compound, space group, system, functional, remark, result, measured
Mo3ReS8, Pmm2, "chromium incorporated on the molybdenum sublattice (CrMo) (site 3 of 3), 1/6 substitution", PBE+D3(BJ), doubtful, density of states N(E) averaged over approximately EF ± 0.4 eV 0.277 states/eV per atom, -
TlAlPAs, P3m1, -, HSE06+D3(BJ), -, calculated electronic band gap 0.9 eV, -
GeBiSbTe4, -, "Ga substituting for Ge in a sheet, 1 in 4", LDA, doubtful, work function Φ 5.1 eV, -
cubic dipotassium hexabromoplatinate, Fm-3m, -, SevenNet-0+D3(BJ) (machine-learned potential), -, volume per atom 29 A^3/atom, volume 30.80 Å³/atom (diffraction)
LaYO3, P3m1, "N substituting for O (site 7 of 9), 3.7% N", PBEsol, -, unit cell dimension a 3.787 angstrom; c 17.70 angstrom; average of the 4 shortest interatomic distances from the doping site 2.306 angstrom; relative change in volume per atom 0.153 %, -
MgZn3O4, Pm-3m, "neutral Mg-on-Zn antisite, 32-atom cell, from the pure elements", PBE, -, E_f -2.9 eV, -
anti-CdCl2-type Cs2O, R-3m, "(11-20) surface, 6.2 Å film", r²SCAN, -, conduction band minimum below the vacuum level 1.2 eV, Cs2O (R-3m): electron affinity 0.6 eV (approximate)
MoSi2-type Hf2Cu, I4/mmm, "Ni substituting for Cu, under -0.8% of biaxial strain in the (001) plane, 1 in 9", PBEsol, -, unit cell dimension a 3.109 angstrom; c 11.08 angstrom; average of the 12 shortest interatomic distances from the doping site 2.889 angstrom; relative change in volume per atom -0.415 %, -
Cd3Mg2ZnS4Se2, P3m1, -, SevenNet-0 (machine-learned potential), -, volume per atom 25 A^3/atom, -
Ti2HgC2, P4mm, "neutral carbon self-interstitial (C_i), 40-atom supercell", PBE, -, largest displacement magnitude among host-lattice atoms 0.483 angstrom, -
nickel monoboride(100) surface, Cmcm, slab thickness = 8.7 Å, MACE-MPA-0 (machine-learned potential), -, surface energy γ 2.8 J/m2, -
rock-salt InAs, Fm-3m, "(001) surface, 8.5 Å film", PBEsol, -, work function Φ 4.8 eV, "InAs (zincblende, F-43m): work function 4.55 eV"
ordered PtGe0.5Si0.5(010) surface, P21/m, slab thickness = 5.5 Å, BLYP, -, work function Φ 4.3 eV, -
Janus SnSSe, -, "sheet, thickness 1 layer", LDA, -, calculated minimum direct band gap 1.238 eV, -
CrF3, R-3c, -, PBE, -, maximum spin magnetic moment on a single atom 2.406 μB, "ordered moment 3 μB (rhombohedral VF3 type, for Cr, neutron diffraction)"
β-TiCl3, P63/mcm, "Ru substituting for Ti, 1 in 6", rev-vdW-DF2, doubtful, density of states N(E) averaged over approximately EF ± 0.4 eV 0.511 states/eV per atom, -
NiAs-type chromium monoantimonide, P63/mmc, -, PBEsol, -, magnetic moment per atom 1.3 Bohr magnetons per atom, -
lead metaantimonate(11-20) surface, P-31m, slab thickness = 5.4 Å, WC, -, ionization energy 6.7 eV, -
face-centered cubic gold(110) surface, -, slab thickness = 17.3 Å, PBEsol, -, density of states N(E) averaged over approximately EF ± 0.2 eV 0.283 states/eV per atom, -
gold trisulfide(010) surface, Fdd2, slab thickness = 7.1 Å, PBEsol, -, surface energy γ 0.5 J/m2, -
Ga2SeS, Pmn21, "(100) surface, 3.7 Å film", LDA, -, calculated electronic band gap 1.1 eV, -
InGaAs2, P3m1, "neutral In vacancy (site 3 of 3), 36-atom cell, from the pure elements", PBEsol, -, E_f 2.7 eV, -
HfTaTi2Ge4Si4, C222, -, PBEsol, -, average distance from Ta to its 10 nearest neighbors 2.735 angstrom, -
3R-niobium(IV) sulfide, -, "sheet, thickness of 2 layers", rVV10, -, energy of cleavage 0.5 J/m2, -
barium dihydride, Fm-3m, -, optB88-vdW, -, calculated largest energy gap near the Fermi level 1.492 eV; calculated HOMO-LUMO gap 1.492 eV, -
Cr3TaCN3(11-20) surface, P3m1, slab thickness = 4.1 Å, r²SCAN, doubtful, work function Φ 4.1 eV, -
LiGaSeS, Cm, -, PBE, -, volume per atom 22 A^3/atom, -
Al2GaAs3, I-4m2, "(100) surface, 4.0 Å film", HSE06, -, calculated minimum direct band gap 2.575 eV, -
MnNiO2(110) surface, P4/mmm, slab thickness = 4.4 Å, LDA, not the ground state, work function Φ 4.4 eV, -
ZrN, -, "(10-10) film, about 8 Å thick, with C for the outermost N", PBE, -, work function Φ 4.6 eV, -
ordered TiNiGe0.5Si0.5(100) surface, Pmn21, slab thickness = 3.6 Å, LDA, -, average nearest-neighbor distance 2.305 angstrom; z_max − z_min of the slab's atomic positions 2.514 angstrom; separation of the closest pair of atoms 2.181 angstrom, -
WSSe, P-3m1, "sheet, thickness of 3 layers", LDA, doubtful, ionization energy 5.4 eV, -